Simulation summary

| Formula | Space group | Theory | Mean atomic volume [Å3/atom] | experiment |
|---|---|---|---|---|
| Sr3CaPd4Ag4 | Pmm2 | r2SCAN | 21.4 | - |
| LaY2Ni2Au2 | P-1 | HSE06 | 22.1 | - |
| In3BAs2Sb2 | Cm | PBEsol | 26.7 | - |
| Rh3Ru5 | P2/m | PBEsol | 13.4 | - |
| Ir4Pt5 | I4/mmm | PBEsol | 14.6 | - |
| BaAl2Po4 | I422 | PBEsol | 36.3 | - |
| Hf3Sc3Ru4Ga2 | I4/mmm | HISS | 17.1 | - |
| MgHgPb2P4 | I-4 | PBEsol | 26.4 | - |
| BeZn3SeTe3 | Cm | HISS | 25.4 | - |
| NaO4I | C2/c | r2SCAN | 13.8 | NaO4I (I41/a): volume 14.18 Å³/atom (diffraction) |
| TiNi5 | Cmmm | PBEsol | 11.0 | - |
| NiAu5 | C2/m | r2SCAN | 16.4 | - |
| BeCdHgTe3 | Cm | PET-MAD-S 1.6 (machine-learned potential) | 30.5 | - |
| SnGeSi14C4 | Pm | PET-OMat-S (machine-learned potential) | 17.0 | - |
| Co4NiPd3 | P-6m2 | PBEsol | 12.2 | - |
| Si2CSn | Fmm2 | PET-OMat-S (machine-learned potential) | 19.0 | - |
| CuAgCdSiTe4 | C2 | HSE06 | 29.9 | - |
| Hg3InGa2Te3I3 | P31m | SCAN+rVV10 | 34.2 | - |
| CrSb3Se6S2 | C2/m | rev-vdW-DF2 | 24.7 | - |
| NaBaSr3Ta3O12 | R-3m | r2SCAN+rVV10 | 13.5 | - |
| SrZn2AlGe | C2 | r2SCAN | 20.1 | - |
| Hf4NbS10 | C2/m | rVV10 | 22.1 | - |
| Lu2Ni2In | P4/mbm | r2SCAN | 18.6 | - |
| Pt5Al | P4/mmm | r2SCAN | 14.9 | - |